Computed values

| Compound | Symmetry | System | Functional | Remark | Result | measured |
|---|---|---|---|---|---|---|
| Al3P2As | P3m1 | - | DFT-PBEsol | - | bulk elastic modulus 82 GPa | - |
| antiperovskite GaMn3C | No. 221 | - | DFT (r2SCAN) | - | net magnetic moment μ 1.7 μB/atom | saturation moment per atom = 0.6622 μB (powder, in a saturating field, 4.2 K, high-field magnetisation) |
| ScInPI | No. 187 | - | rev-vdW-DF2 | - | mean density of states in a window of roughly ±0.2 eV centred on E_F 0.353 states/eV per atom | - |
| ordered Hf0.5Zr0.5O2 | No. 88 | ε_biax = +4.5% in the (001) plane | DFT-PBEsol | doubtful | computed E_g^dir 3.388 eV | - |
| Cd5PbSe5Te | No. 8 | - | PET-MAD-S 1.6 (machine-learned potential) | - | enthalpy of formation -0.7 eV/atom | - |
| one-third collapsed orthorhombic Ni2SrP2 | - | - | DFT-PBE | - | net magnetic moment μ 0.0 μB/atom | - |
| Al2GaN3 | No. 119 | - | PET-OMAD-S (machine-learned potential) | - | cell volume per atom 11 Å³/atom | - |
| ordered Mg0.75Zn0.25O | No. 12 | C2/m-ordered, unlike-pair fraction 46% | rigid-ion Morse (force field) | - | energy relative to the C2/m ordering with 42% unlike pairs 0.555 meV/atom | - |
| spinel Ga2MgO4 | - | - | HSE06@PBE | - | computed E_g^dir 5.005 eV | - |
| CuAu-ordered GaAlAs2 | P-4m2 | - | RPBE+D3 | - | computed bandgap 1.1 eV | - |
| MoS2 | - | freestanding sheet | DFT (LDA) | - | IP 6.0 eV | - |
| Fe2ScDy2 | No. 127 | - | DFT-PBE | - | lattice parameter a 7.066 angstrom; cell length c 4.218 angstrom | - |
| BaPb3Al2Bi2O12 | I4mm | - | SevenNet-0 (machine-learned potential) | - | enthalpy of formation -1.6 eV/atom | - |
| Au3Ba2Sb3O8 | No. 155 | - | DFT-PBE | - | lattice parameter a 9.069 angstrom; cell length c 11.22 angstrom; density ρ 8.468 g/cm³; average nearest-neighbor distance ⟨d_NN⟩ 2.280 angstrom; first-shell Sb bond distance (max.) 2.294 angstrom | - |
| Co2Ni3Si10 | Immm | - | optB88-vdW | - | mean density of states in a window of roughly ±0.4 eV centred on E_F 0.169 states/eV per atom | - |
| BiAuPd2 | No. 225 | - | DFT-PBE | - | mean density of states in a window of roughly ±0.2 eV centred on E_F 0.394 states/eV per atom; ⟨v_F⟩ 7.385 10⁵ m/s; shear modulus (VRH average) 23.71 GPa; Young's modulus (Voigt–Reuss–Hill average) 66.55 GPa; elastic stiffness coefficient c11 128.7 GPa; elastic stiffness coefficient c12 108.3 GPa | - |